Crystal; Space group; Case; Method; Remark; Result; experimental value
Ge4S5Se3; -; sheet; GGA-PBE; doubtful; work function 5.4 eV; -
orthorhombic TiSi (titanium monosilicide); #65; -; PBE+rVV10L; -; lowest optical phonon at the zone centre (negative if imaginary) 130.6 cm⁻¹; -
alpha-titanium; -; -; GGA-PBE; -; density of states within about 0.2 eV of the Fermi level 1.082 states/eV per atom; -
orthorhombic BiSbSeTe2; #44; +0.75% strain applied along the [100] axis; PBE+D3(BJ); -; computed band gap 0.0 eV; -
Li6BiAs; P4/mmm; -; MACE-MPA-0 (machine-learned potential); -; bulk modulus 30 GPa; -
cubic Al2IrLi; #225; -; GGA-PBE; -; "density of states within about 0.2 eV of the Fermi level 0.395 states/eV per atom; mean Fermi velocity 7.732 10⁵ m/s"; -
trigonal Sn2TaS3Se3; #156; -; PBE+D3(BJ); -; volume 23 Å³/atom; -
orthorhombic WTaGeSi3; #38; -; GGA-PBE; -; computed band gap 0.0 eV; -
hexagonal Fe6ZrGe6; #191; -; SCAN; -; "density of states within about 0.4 eV of the Fermi level 0.490 states/eV per atom; spin polarisation near the Fermi level -15.25 %; largest spin moment on one atom 2.484 μB"; ordered moment 1.96 μB (for Fe, 2 K, powder neutron diffraction)
monoclinic Sn3GeO8; #12; -0.8% strain applied along the [010] axis; GGA-PBE; -; hole mass (harmonic mean over directions) 1.551 m_e; -
trigonal Mn2Ag2B2O7; #163; -; PBE+U; -; "lattice constant a 5.108 Å; lattice constant c 15.34 Å"; -
Zr3TiSnAl3; Pm; -; GGA-PBE; -; formation energy -0.4 eV/atom; -
CsTiBr3; P63/mmc; +3% uniaxial strain along [1-100], other dimensions held; revPBE; -; net magnetic moment 0.3 μB/atom; -
tetragonal SnHfSr2O6; #87; -3% strain along [110], no Poisson relaxation; r²SCAN; doubtful; mean electron effective mass 0.41 m_e; -
rhombohedral Cu4SrAs2; #166; (0001)-plane biaxial strain: -1%; r²SCAN; -; "density of states within about 0.2 eV of the Fermi level 0.219 states/eV per atom; energy relative to the unstrained cell 2.448 meV/atom; mean in-plane stress, positive in tension -2.129 GPa"; -
orthorhombic Al3Cu3Co; #44; (100)-plane biaxial strain: +0.75%; MACE-MPA-0 (machine-learned potential); -; "energy relative to the unstrained cell 0.855 meV/atom; mean in-plane stress, positive in tension 1.426 GPa"; -
tetragonal NiCo2Si6; #139; +2% strain along [100], no Poisson relaxation; GGA-PBE; -; lowest optical phonon at the zone centre (negative if imaginary) 132.8 cm⁻¹; -
orthorhombic Zn5Se3Te2; #44; -; r²SCAN; -; mean electron effective mass 0.12 m_e; -
pyrochroite MnH2O2; -; -; revTPSS; not the ground state; "hole mass (harmonic mean over directions) 1.168 m_e; largest spin moment on one atom 4.484 μB"; ordered moment 4.95 μB (powder, for Mn, low-temperature magnetic structure determination)
trigonal Ga2Cd2O5; #164; pressure: 6 GPa; rev-vdW-DF2; without LO-TO splitting; highest zone-center phonon frequency 529 cm-1; -
trigonal VSe2 (vanadium diselenide); #164; constrained to the SnSe2 lattice; PBE+D3(BJ); -; net magnetic moment 0.4 μB/atom; -
HfZr3Se8; C2/m; -1.2% uniaxial strain along [100]; GGA-PBEsol; -; volume 25 Å³/atom; -
Ba3Ti2SnO9; Cmmm; -; SevenNet-0 (machine-learned potential); -; volume 14 Å³/atom; -
tetragonal SnZrPb2O6; #99; (100)-plane biaxial strain: -2.25%; PBE0@PBE; -; computed smallest direct gap 4.241 eV; -